Computed values

With r2SCAN+U, we obtain for LiNiAsO4 (Imma, orthorhombic) a crystallographic density Dx of 5.03 g/cm^3 and a ΔE vs. competing phases of 2 meV/atom. Calculations on ThZrSb (P4/nmm, tetragonal) with r2SCAN+rVV10 yield a ΔHf of -0.80 eV/atom. With r²SCAN, we obtain for K3CrH5 (P4/mmm, tetragonal) a highest magnetic moment on any atom of 2.57 Bohr magnetons, a saturation magnetic polarisation Js of 0.00 T and an E(lowest non-FM order) − E(FM) of -15.7 meV per magnetic atom. Measurements on U2Pd2In (P4/mbm) find an ordered moment of 1.6 μB (for U, give or take 0.2, at 10 K, by neutron diffraction). With r²SCAN, we obtain for U2Pd2In (P4/mbm, tetragonal) a highest magnetic moment on any atom of 2.38 Bohr magnetons, a saturation magnetic polarisation Js of 0.00 T, an abs((N_↑ − N_↓)/(N_↑ + N_↓)) at EF of 0.0 % and an E(lowest non-FM order) − E(FM) of -34 meV per magnetic atom. With r2SCAN+rVV10, we obtain for Cs4CrReP4 (C2/m) (remark: the magnetic order is undecided) a highest magnetic moment on any atom of 2.36 Bohr magnetons, a saturation magnetic polarisation Js of 0.08 T, an abs((N_↑ − N_↓)/(N_↑ + N_↓)) at EF of 72 % and an E(lowest non-FM order) − E(FM) of -0.3 meV per magnetic atom. Calculations on CdTcO3 (Pnma) with r²SCAN yield a ΔHf of -1.52 eV/atom. With PBE, we obtain for NaLa2Sb4 (P-4m2) a magnetic moment of 0.00 Bohr magnetons per atom. With r²SCAN, we obtain for Ca2PtGa (Amm2) a ΔHf of -0.80 eV/atom.